As measured, unstrained SiO2 (P42/mnm) has an optical gap of 8.75 eV (single crystal, 290 K, optical absorption threshold).
Q: What does DFT-LDA give for alpha-quartz SiO2 [P3221] (-1% biaxial strain in the (0001) plane)?
A: The theoretical smallest direct gap is 7.337 eV.

Q: What does r2SCAN meta-GGA give for Hg3Cd3STe5 [Pmmm] (P = 1.5 GPa)?
A: The density of states within about 0.4 eV of the Fermi level is 0.306 states/eV per atom.

Q: What does PET-OMat-S (machine-learned potential) give for Sr2TiNbO6 [P4/mmm] (biaxial ε∥ = -1.5%, (001) plane)?
A: The energy relative to the unstrained cell is 6.834 meV/atom and the mean in-plane stress, positive in tension is -5.824 GPa.

Q: What does PET-OMat-S+D3(BJ) (machine-learned potential) give for Cd3HgS3Se [Pm]?
A: The volume is 26.2 Å³ per atom.

Task: estimate the DFT (PBEsol) result for Cu6SeTe5 [Cm].
Answer: volume 22.9 Å³ per atom

Q: What does PET-MAD-S 1.6 (machine-learned potential) give for KY2AgO4 [C2/m] (biaxial ε∥ = -0.8%, (010) plane)?
A: The energy relative to the unstrained cell is 1.176 meV/atom and the mean in-plane stress, positive in tension is -1.516 GPa.

Q: What does SCAN give for Hf3CN2 [Immm] (on the lattice of Ti3CN2)?
A: The density of states within about 0.2 eV of the Fermi level is 0.204 states/eV per atom.

Task: estimate the DFT (PBEsol) result for MgZn7Te8 [Pm] (+1.6% strain applied along the [100] axis).
Answer: electron effective mass 0.10 electron masses

Q: What does DFT (PBE) give for Ga3AlO6 [R3]?
A: The elastic Debye temperature is 646.9 K.

Q: What does rev-vdW-DF2 give for MgCuSn2H6 [Amm2]?
A: The formation energy is 0.25 eV per atom.

Experiment gives MgTe (β, wurtzite, P63mc) at ambient pressure a band gap of 3.49 eV (direct).
Q: What does GW (G0W0@PBE) give for wurtzite magnesium telluride [P6_3mc] (P = 4 GPa)?
A: The theoretical band gap is 4.15 eV.

Q: What does PET-OMAD-S (machine-learned potential) give for Al2PAs [P3m1]?
A: The lowest optical phonon at the zone centre (negative if imaginary) is 79.57 cm⁻¹.